First-principles data

ClHf₃N₃O in R-3m, #166 / r2SCAN meta-GGA / formation enthalpy -2.2 eV/atom
CdO₅Ti₂ in Cmcm, #63 / r2SCAN meta-GGA / static relative permittivity 33
O₃SbSr in P2₁/c, #14 / r2SCAN meta-GGA / average volume per atom 14 Å³/atom
molybdenum(III) sulfide in P-1, #2 / r2SCAN+rVV10 / average volume per atom 17 Å³/atom; vs experiment: Mo2S3 (P21/m): volume 16.48 Å³/atom (diffraction)
KV4O8 in I4/m / r2SCAN meta-GGA / net magnetic moment μ 0.4 Bohr magnetons per atom
Be5GeAs2Se4 in P-4m2 / r2SCAN+rVV10 / calculated E_gap 2.0 eV
In₄Li₃Pt₄Ti₃V in R3m, #160 / HSE06 hybrid DFT / calculated direct gap Eg^dir 0.76 eV
Ge₅P₁₂Se₅ in Pm, #6 / r2SCAN+rVV10 / net magnetic moment μ 0.0 Bohr magnetons per atom
CFY₂ in R-3m, #166 / r2SCAN meta-GGA / formation enthalpy -1.7 eV/atom
BiCsO₆Sc₂ in R-3, #148 / DD-RSH-CAM with spin-orbit coupling / calculated E_gap 5.7 eV
LiTa4C4 in I4/m / DFT (PBEsol) / average volume per atom 12 Å³/atom
Al₄Ir₃Os in Im-3m, #229, (211) slab / r2SCAN meta-GGA / specific surface energy 2.9 J/m2
Ag₄Ba₄K₂Li₂Po₃Te₉ in P1, #1 / r2SCAN+rVV10 / net magnetic moment μ 0.0 Bohr magnetons per atom
WO3 in P2 / r2SCAN meta-GGA / average volume per atom 14 Å³/atom; vs experiment: WO3 (P21/c): volume 13.24 Å³/atom (diffraction)
CsHgScTe₃ in Cmcm, #63, (110) slab / r2SCAN meta-GGA / specific surface energy 0.2 J/m2
Dy2RhAg in Fm-3m / phonons alone in r2SCAN, at 300 K / electronic mean free path ℓ at T = 300 K calculated with r²SCAN 7.5 nm